Computed values

* CaLaAlO4 in #107: r2SCAN B/G ratio 1.87, longitudinal sound velocity 7.39 km s⁻¹, speed of sound (transverse waves) 4.13 km s⁻¹, average acoustic velocity 4.60 km s⁻¹, Debye temperature (Θ_D) 597 K, minimum lattice thermal conductivity 1.7 W/(m K)
* Ca2Rh2ZnSn3 in #8: r2SCAN average net Bader charge per Ca atom 1.38 e, average net Bader charge per Rh atom -1.19 e, average net Bader charge per Zn atom -0.02 e, average net Bader charge per Sn atom -0.12 e
* rhombohedral BS: r2SCAN + SOC electronic band gap at the r2SCAN+SOC level 2.26 eV [experimental value: band gap = 3.1 eV (rhombohedral layered r-BS, powder, 300 K, UV-visible absorption spectroscopy)]
* C14H12N2O8 in #2: HSE06 calculated lowest direct bandgap 3.39 eV, calculated fundamental gap including spin–orbit effects 3.39 eV